DFT results

Q: What does r2SCAN give for Pt<sub>3</sub>Ir<sub>5</sub>Si<sub>8</sub> (Cm, no. 8)?
A: The calculated band gap is 0.00 eV.

Task: estimate the r2SCAN result for purple plague (AuAl<sub>2</sub>) (under uniaxial strain of +1% in the [111] direction, other dimensions fixed).
Answer: calculated band gap 0.00 eV
As measured, unstrained AuAl2 (Fm-3m) has a band gap of 0 eV (a metal, no gap).

Task: estimate the PBE+D3(BJ) result for sodium oxide (Na<sub>2</sub>O) (Pn-3m, no. 224) (P = 2 GPa).
Answer: calculated band gap 0.71 eV

Q: What does r2SCAN give for Hg<sub>4</sub>SeTe<sub>3</sub> (P-4m2, no. 115)?
A: The calculated band gap is 0.00 eV.

Task: estimate the HSE06 result for TiPtSi (F-43m, no. 216).
Answer: calculated band gap 1.69 eV

Q: What does PW91 give for CuSbF4 (Cmmm) (at 4 GPa)?
A: The calculated band gap is 0.00 eV.

Q: What does BLYP give for Ta2O5 (Cm)?
A: The calculated band gap is 2.87 eV.
As measured, Ta2O5 (phase not stated) has a band gap of 4.0 eV (n-type).

Q: What does LDA give for fcc gallium?
A: The calculated band gap is 0.00 eV.
In the lab, Ga (phase not stated) shows a band gap of 0 eV (a metal, no gap).

Task: estimate the r2SCAN result for PtCoO2 (R-3m) (at 6 GPa).
Answer: calculated band gap 0.00 eV
As measured, PtCoO2 (delafossite 3R, R-3m) at ambient pressure has a band gap of 0 eV (metallic, no gap).

Task: estimate the HSE06@PBE result for a 2D slab of CaH<sub>2</sub>O<sub>2</sub> (in-plane strain: +1.5%, biaxial).
Answer: calculated band gap 5.35 eV

Task: estimate the LDA result for cubic cesium germanium bromide.
Answer: calculated band gap 0.16 eV

Q: What does r2SCAN give for a 2D slab of WMo<sub>3</sub>O<sub>12</sub>?
A: The calculated band gap is 0.35 eV.